RhOs₃SrB₄ (100) (P2)
functional: DFT (r2SCAN)
WF: 3.06 eV

Na5Nd4Ge4O16F (I-4)
functional: r²SCAN, quasi-harmonic to first order
mean linear thermal expansion coefficient at 300 K from r2SCAN: 13.1 10⁻⁶/K
linear thermal expansivity α averaged from 300 K to 1000 K using the r2SCAN meta-GGA: 14.3 10⁻⁶/K
mode-averaged Grüneisen parameter at 300 K calculated with the r²SCAN functional: 1.48
r2SCAN thermal pressure coefficient at 300 K: 3.54 MPa/K

HfAl₂MgN₄ (Pc)
functional: DFT (r2SCAN)
remark: without LO-TO splitting
highest Γ-point phonon frequency: 782 cm⁻¹

MoNbLiS₄ (P2/m), temperature: 300, mass of: Li, mass: 1.0
functional: Boltzmann equation in r²SCAN+rVV10, with Li's mass set to 1
directionally averaged κL at 300 K from the r2SCAN phonon BTE with one element's mass altered: 32.86 W m-1 K-1
maximum directional κL at 300 K from the r2SCAN phonon Boltzmann transport equation with one element's mass modified: 49.45 W m-1 K-1
lowest directional κL at 300 K (r2SCAN, phonon BTE, mass of one element altered): 3.19 W m-1 K-1
ratio of maximum to minimum directional lattice thermal conductivity at 300 K from the Boltzmann transport equation with r2SCAN and an altered atomic mass for one element: 15.52
κ_lat (avg., isotopically pure, 300 K, r2SCAN-BTE, mass of one element modified): 35.14 W m-1 K-1
mean relative phonon linewidth at 300 K (BTE, r2SCAN, one element's mass changed): 0.75 %

Ni₅Mg₅Sb (P3m1)
functional: DFT (r2SCAN)
ΔHf: -0.17 eV per atom

VNaS₂ (C2/m)
functional: DFT (r2SCAN)
remark: the magnetic order is undecided
net magnetic moment μ: 0.50 Bohr magnetons per atom

InAuZr (F-43m)
functional: HSEsol
calculated direct band gap: 0.90 eV
calculated density: 10.20 g cm⁻³

AgKF₃ (Pnma)
functional: hybrid DFT (HSE06)
mean atomic volume: 16.8 A^3/atom
measured: volume 16.09 Å³/atom (293 K, diffraction)

rhombohedral TiBaO₃
functional: r²SCAN+rVV10
net magnetic moment μ: 0.00 Bohr magnetons per atom

CsSbTe (P2₁/m)
functional: DFT-PBEsol
calculated density: 4.90 g cm⁻³
energy above the lowest-energy combination of other phases: 95 meV atom⁻¹
density of states at the Fermi level: 0.09 per eV per atom

AuCuSiTe₃ (Cc)
functional: DFT (r2SCAN)
B0: 55 GPa

cubic GeTe, temperature: 300, bands: hse06, doping: 19
functional: Boltzmann transport at a constant relaxation time (r²SCAN's bands fitted to HSE06's, with spin-orbit coupling)
thermopower at n = 10¹⁹ cm⁻³ and T = 300 K within the constant scattering time approximation: -220 μV/K
electron conductivity effective mass at 300 K and a carrier concentration of 10¹⁹ cm⁻³: 0.10 mₑ
electron Fermi-surface complexity factor (carrier density 10¹⁹ cm⁻³, T = 300 K): 12.1
maximum n-type power factor at 300 K (τ = 10 fs): 34.2 μW/(cm K²)
peak thermoelectric power factor (PF) for electrons along the most favorable axis at 300 K with a constant relaxation time of 10 fs: 34.2 μW/(cm K²)
thermoelectric power factor (PF) anisotropy ratio, best/worst axis, with electron doping optimized for the best axis (T = 300 K): 1.0

Zn₄CuRu (Amm2)
functional: DFT (r2SCAN)
ΔHf: -0.03 eV per atom

InGaSe2S (Cmc21)
functional: rev-vdW-DF2
ΔHf: -0.57 eV per atom

BiSbS4 (C2/m)
functional: r²SCAN+rVV10
net magnetic moment μ: 0.00 Bohr magnetons per atom

Ag₃Mn (Cmmm)
functional: DFT (r2SCAN)
largest local moment: 4.35 μB
magnetization: 0.00 T
magnitude of the spin polarisation P at the Fermi energy: 0.00 %
energy gain of the FM state over the most stable alternative spin configuration: -83 meV per magnetic atom

HgI₂Cl (P1)
functional: HSE06 with spin-orbit coupling where it matters, at 300 K
density of states effective mass for electrons mde with the HSE06 hybrid functional: 1.50 mₑ

Pb₂Tl₂Te₃ (R-3m)
functional: optB86b-vdW
net magnetic moment μ: 0.00 Bohr magnetons per atom

In₄Rh₃Ru (P4/mmm)
functional: r²SCAN+rVV10
G: 84 GPa
Young's modulus (Y): 219 GPa

AlMoO₄H₂ (P2₁)
functional: HSE06, on the structure from r²SCAN+U, of the electrons alone, at long wavelengths
birefringence: 0.044
RI: 1.984

pyrite-type MgO₂
functional: DFT (r2SCAN)
mean atomic volume: 9.4 A^3/atom

Re₂TlKO₈ (P2₁)
functional: DFT (r2SCAN)
static dielectric constant κ: 7.3

LiSc2O3 (I4/mmm), spin-orbit: if heavy
functional: r²SCAN with the coupling to phonons
r2SCAN electronic specific heat coefficient γ, including any spin-orbit correction: 4.65 mJ/(mol K²)

Ru₃MoB₄ (P-6m2)
functional: DFT (r2SCAN)
ΔHf: -0.28 eV per atom